DFT results

Task: estimate the r²SCAN+rVV10 result for Mn<sub>3</sub>Ni<sub>5</sub>Be<sub>8</sub> (I4/mmm).
Answer: ΔE<sub>f</sub> -0.31 eV atom⁻¹

Task: estimate the r2SCAN result for Mn5Co8Al3 (Pm-3m).
Answer: average volume per atom 11.4 Å^3/atom

Task: estimate the r²SCAN+U result for MnFeO<sub>4</sub> (Cmmm).
Answer: average volume per atom 9.7 Å^3/atom

Task: estimate the HSE06 result for BeP<sub>2</sub>O<sub>4</sub>F<sub>4</sub> (I2<sub>1</sub>3).
Answer: calculated minimum vertical gap between the valence and conduction bands 8.17 eV

Q: What does r2SCAN give for K<sub>4</sub>Ta<sub>3</sub>O<sub>8</sub>(OH)<sub>2</sub> (Amm2)?
A: The incompressibility is 122 GPa.

Task: estimate the r²SCAN+U result for Ba<sub>2</sub>GdWO<sub>6</sub> (C2/m).
Answer: net magnetization 0.00 Bohr magnetons per atom

Task: estimate the the learned potential PET-MAD, at its own relaxed structure and not DFT's result for NaRe<sub>2</sub>O<sub>6</sub> (P4/mmm).
Answer: volume of the structure optimised with an ML potential alone 12.10 Å^3/atom, E<sub>form</sub> (relaxed and evaluated with an ML potential) -1.825 eV atom⁻¹ and MLIP E<sub>hull</sub> (MLIP-relaxed structure) 38 meV atom⁻¹

Task: estimate the r2SCAN result for Ba<sub>2</sub>Ni<sub>3</sub>Pd<sub>12</sub>Ag<sub>2</sub> (R-3m).
Answer: ΔE<sub>f</sub> -0.21 eV atom⁻¹

Q: What does r2SCAN give for TiV<sub>2</sub>Cd<sub>5</sub>B<sub>4</sub> (P-6m2)?
A: The maximum atomic magnetic moment μ<sub>max</sub> is 0.57 Bohr magnetons, the μ_0M_s is 0.09 T, the magnitude of the spin polarisation of the Fermi-level density of states is 15 % and the min(E<sub>non</sub>-FM) − E<sub>FM</sub> is 3 meV per magnetic atom.

In the lab, NaFeO2 (Pna21) shows a volume of 13.60 Å³/atom (diffraction).
Q: What does r²SCAN+U give for NaFeO2 (I-4m2)?
A: The average volume per atom is 16.1 Å^3/atom.

Task: estimate the DD-r²SCANH result for Na<sub>2</sub>LiAlF<sub>6</sub> (Fm-3m).
Answer: calculated band-gap energy 13.53 eV

Task: estimate the r2SCAN result for KB5C (P4/mmm).
Answer: D<sub>calc</sub> 2.49 g/cm3, E<sub>hull</sub> (compound itself excluded from the hull) -38 meV atom⁻¹, atomisation energy per atom 5.75 eV atom⁻¹ and Fermi-level density of states 0.028 per eV per atom

Q: What does HSE06 give for Na3LaAs2 (P-3m1)?
A: The calculated band-gap energy is 1.44 eV.

Task: estimate the r2SCAN result for LaBiIrO<sub>6</sub> (Pc).
Answer: D<sub>calc</sub> 8.08 g/cm3, E<sub>hull</sub> (compound itself excluded from the hull) 19 meV atom⁻¹ and atomisation energy per atom 5.13 eV atom⁻¹

Q: What does HSE06 give for γ-PtI<sub>4</sub>?
A: The calculated band-gap energy is 1.35 eV.

Task: estimate the r2SCAN result for Ca<sub>2</sub>Ag(PO<sub>4</sub>)<sub>2</sub> (P-1).
Answer: ΔE<sub>f</sub> -2.55 eV atom⁻¹

Task: estimate the r²SCAN+U result for Li<sub>2</sub>CoSiO<sub>4</sub> (P1).
Answer: min(E<sub>non</sub>-FM) − E<sub>FM</sub> -4.5 meV per magnetic atom

Q: What does r2SCAN give for BaZnRuO5 (P-1)?
A: The net magnetization is 0.25 Bohr magnetons per atom.

Task: estimate the r2SCAN result for V4O5 (I4/m).
Answer: net magnetization 0.00 Bohr magnetons per atom

Task: estimate the r2SCAN result for LaCo<sub>2</sub>Pt<sub>3</sub> (Pmma).
Answer: D<sub>calc</sub> 13.34 g/cm3, E<sub>hull</sub> (compound itself excluded from the hull) 97 meV atom⁻¹, atomisation energy per atom 5.66 eV atom⁻¹ and Fermi-level density of states 0.53 per eV per atom

Q: What does r²SCAN0 give for YAlF<sub>6</sub> (R-3)?
A: The calculated minimum vertical gap between the valence and conduction bands is 11.13 eV, the D<sub>calc</sub> is 3.29 g/cm3 and the E<sub>hull</sub> (compound itself excluded from the hull) is 41 meV atom⁻¹.

Q: What does r2SCAN give for Ni4GeSi (P21/m) (no spin)?
A: The D<sub>calc</sub> is 8.35 g/cm3, the atomisation energy per atom is 4.92 eV atom⁻¹ and the Fermi-level density of states is 0.478 per eV per atom.

Q: What does an optimally tuned hybrid (PBE-based, with a spin-orbit correction) give for Ca<sub>2</sub>CdP<sub>2</sub> (Cmc2<sub>1</sub>)?
A: The calculated smallest vertical gap minus fundamental gap at the optimally tuned hybrid level is 0.00 eV.

Q: What does r2SCAN give for TiNb2O6 (P42/mnm)?
A: The ΔE<sub>f</sub> is -2.94 eV atom⁻¹.